DFT results

formula, symmetry, system, functional, remark, result, lab value
ThPd2H2, P6/mmm, -, r2SCAN, -, density of electronic states g(E) within roughly 0.2 eV on either side of the Fermi level 0.399 states/eV per atom, -
rocksalt SrO, -, at 6 GPa, GW (G0W0@PBE), -, calculated Eg^dir 4.995 eV, "SrO (NaCl structure, Fm-3m) at ambient pressure: smallest direct gap 5.79 eV (2 K, at X)"
ScCu2InO4, P-3m1, +3% biaxial strain in the (0001) plane, PBEsol, -, strain energy 12.53 meV atom⁻¹, -
Mn2NiAuAs2, R3m, -, LAK, -, magnetic moment 1.51 Bohr magnetons per atom, -
Ca2SnTiO6, P4/mmm, -, PBE, -, average volume per atom 12.7 A^3/atom, -
TaNbN2, C2/m, -3% biaxial strain in the (001) plane, PBEsol, -, density of electronic states g(E) within roughly 0.2 eV on either side of the Fermi level 0.178 states/eV per atom; strain energy 46.20 meV atom⁻¹; average in-plane stress (tensile positive) -24.30 GPa, -
YScAl2O6, P-3m1, -, PBE, -, formation enthalpy -3.21 eV per atom, -
1T-FeCl2, P-3m1, -1% biaxial strain in the (0001) plane, LDA, -, magnetic moment 1.33 Bohr magnetons per atom, "unstrained FeCl2 (R-3m): saturation moment per atom 1.467 μB (single crystal, in a saturating field, 4.2 K, saturation magnetisation above the metamagnetic transition)"
CdZnS2, P3m1, -, PET-MAD-S 1.6 (machine-learned potential), -, lowest optical phonon frequency at Γ (imaginary shown as negative) 52.10 cm-1, -
Cs2FeGaS4, C2, -3% biaxial strain in the (001) plane, LDA, -, maximum spin magnetic moment on a single atom 3.278 μB; strain energy 7.237 meV atom⁻¹; average in-plane stress (tensile positive) -1.426 GPa, -
ordered Ta0.2Nb0.8N, R-3m, -, PET-OMAD-S (machine-learned potential), -, B0 337 GPa, -
In2PSb, R3m, -, PBE, -, G_Hill 22.44 GPa; isotropic Young's modulus in the Voigt–Reuss–Hill (VRH) scheme 57.70 GPa; elastic stiffness coefficient c11 77.45 GPa; elastic stiffness coefficient c12 30.18 GPa; elastic stiffness coefficient c13 25.25 GPa; elastic stiffness coefficient c33 88.23 GPa, -
ZrGeO4, P4/nbm, -, LAK, doubtful, hole effective mass (harmonic mean over directions) 2.297 m₀, -
Sc4In3YN8, Pm, +1.6% biaxial strain in the (001) plane, LDA, -, calculated energy band gap 0.94 eV, -
2H-WSe2, -, "+3.6% biaxial strain in the (0001) plane, other dimensions held", PBE+D3(BJ), -, strain energy 35.03 meV atom⁻¹; average in-plane stress (tensile positive) 7.381 GPa, -
TiSF2, P4/mmm, -, PBEsol, -, G_Hill 53.52 GPa; isotropic Young's modulus in the Voigt–Reuss–Hill (VRH) scheme 136.7 GPa; elastic stiffness coefficient c11 245.0 GPa; elastic stiffness coefficient c12 15.54 GPa; elastic stiffness coefficient c13 26.22 GPa; elastic stiffness coefficient c33 300.6 GPa, -
Ir3Co7, P3m1, at 10 GPa, r2SCAN, -, calculated energy band gap 0.00 eV, -
Li2BiVO6, P4/m, -, r2SCAN, -, average volume per atom 11.1 A^3/atom, -
Hf2ZrO6, P-3m1, -, PBE, -, effective mass of electrons 1.06 m₀, -
CaHfAl5Sb5, Cm, -, PBEsol, -, cell length a 13.85 angstrom; unit cell dimension b 3.994 angstrom; unit-cell edge length c 11.00 angstrom; mass density 5.873 g/cm^3; mean NN distance 2.815 angstrom; angle β between the conventional lattice vectors a and c 116.5 °, -
rock-salt CaS, Fm-3m, at 3 GPa, PET-MAD-S 1.6 (machine-learned potential), -, average volume per atom 22.2 A^3/atom, CaS (Fm-3m) at ambient pressure: volume 23.03 Å³/atom (diffraction)
ordered Mg0.5Zn0.5O, Cm, -1.5% biaxial strain in the (001) plane, PBE+D3(BJ), -, effective mass of electrons 0.26 m₀, -
Re2MoO9, P4/mmm, -, LDA, -, density of electronic states g(E) within roughly 0.4 eV on either side of the Fermi level 0.164 states/eV per atom, -
SbP, -, 2D sheet, PBE, doubtful: it includes the strain energy of another functional's geometry, formation enthalpy 0.14 eV per atom, -